In the lab, bulk Ta2O5 (Amm2) shows a band gap of 4.0 eV (powder, diffuse reflectance).
Task: estimate the GGA-PBEsol result for the (001) surface plane of monoclinic tantala (space group C2/m) (10.3 Å film).
Answer: calculated direct gap Eg,dir 2.145 eV

Q: What does LDA give for the (100) surface plane of orthorhombic SnAg2Te3 (space group Imm2) (4.6 Å film)?
A: The calculated direct gap Eg,dir is 0.612 eV.

Experiment gives bulk AlAs (zincblende, F-43m) a smallest direct gap of 3.14 eV (300 K, transmission).
Q: What does LDA give for the (10-10) surface plane of wurtzite aluminum arsenide (space group P6_3mc) (6.9 Å film)?
A: The calculated direct gap Eg,dir is 1.698 eV.

Q: What does HSE give for the (100) surface of HfTiO4 (space group Pmn21) (5.8 Å film)?
A: The calculated direct gap Eg,dir is 5.793 eV.

Experimentally, bulk BAs (zinc blende, F-43m) has a smallest direct gap of 4.12 eV (300 K, spectroscopic ellipsometry).
Task: estimate the PW91 result for a nanosheet of trigonal boron arsenide (space group P3m1) (2 layers).
Answer: calculated direct gap Eg,dir 0.642 eV

Q: What does HSE give for the (110) surface of K6Cl5Br (space group P2/m) (11.8 Å film)?
A: The calculated direct gap Eg,dir is 4.498 eV.

As measured, CdTe (P63mc) has a band gap of 1.47 eV (film, UV-Vis absorption).
Task: estimate the PBE+D3(BJ) result for wurtzite cadmium telluride (space group P6_3mc).
Answer: calculated direct gap Eg,dir 0.826 eV

Experiment gives HfO2 (phase not stated) a smallest direct gap of 5.9 eV.
Q: What does HSE06@PBE give for trigonal hafnia (space group P-3m1)?
A: The calculated direct gap Eg,dir is 6.739 eV.

As measured, NaBiS2 (alloy, Fm-3m) has a band gap of 1.4 eV (nanostructure, optical absorption).
Task: estimate the GGA-PBE result for the (11-20) surface plane of rhombohedral sodium bismuth sulfide (space group R-3m) (8.1 Å film).
Answer: calculated direct gap Eg,dir 1.989 eV

Task: estimate the r²SCAN result for the (110) surface of YSc2N3 (space group I4/mmm) (4.6 Å film).
Answer: calculated direct gap Eg,dir 0.783 eV

Q: What does vdW-DF-C09 give for the (11-20) surface of Mg3ZnO4 (space group R-3m) (4.5 Å film)?
A: The calculated direct gap Eg,dir is 0.675 eV.

Q: What does BLYP give for zinc blende SiGe?
A: The calculated direct gap Eg,dir is 0.678 eV.